Simulation summary

ZnHgSe2 [P-4m2]; PET-OMat-S (machine-learned potential); cell volume per atom: 27.0 Å^3/atom
SnTiS₂Se₂ [P1̄]; MS-PBEl; electronic density of states near the Fermi level (within about 0.2 eV): 0.213 states/eV per atom
AuAgO₂ [R3̄m], constrained to the ScAgO₂ lattice; LDA; electronic density of states near the Fermi level (within about 0.2 eV): 0.800 states/eV per atom; mean Fermi speed: 2.338 10⁵ m/s
C₁₄H₁₀N₄O₄ [P1̄], under 1 GPa pressure; HSE06+D3(BJ); calculated band gap Eg: 4.13 eV
Au6InSn2 [C2/m], +2.25% shear strain between [100] and [010]; HSE06; electronic density of states near the Fermi level (within about 0.2 eV): 0.287 states/eV per atom
OsReO₆, 2D sheet, strained +3.2% along both in-plane axes; PBEsol; total magnetic moment per atom: 0.13 μB/atom
Hf₄CuAl [P4/mmm]; PET-OMat-S (machine-learned potential); cell volume per atom: 19.5 Å^3/atom
GeBi₂Te₄ [I4̄m2]; MACE-MPA-0 (machine-learned potential); cell volume per atom: 33.9 Å^3/atom; vs experiment: GeBi2Te4 (R-3m): volume 29.61 Å³/atom (diffraction)
Cr₅Te₄ [I4/m]; MACE-MPA-0 (machine-learned potential) (remark: without LO-TO splitting); ω_max(Γ): 201 cm⁻¹
Mg₂ZnHgSSe₃ [Pm], under 1 GPa pressure; r2SCAN; reciprocal of the direction-averaged inverse hole effective mass: 0.345 m0
RhC₆N₆H₃ [P3̄1m], (0001) biaxial strain, ε = -2.4%; HSE06; out-of-plane strain normal to (0001): 2.783 %
Zn₃Mn₃Se₂Te₄ [P3m1]; PBEsol+DMFT; long-time d-shell moment in the paramagnet (maximum over sites): 4.759 μ_B; maximum short-time (τ = 0) d-shell moment: 4.784 μ_B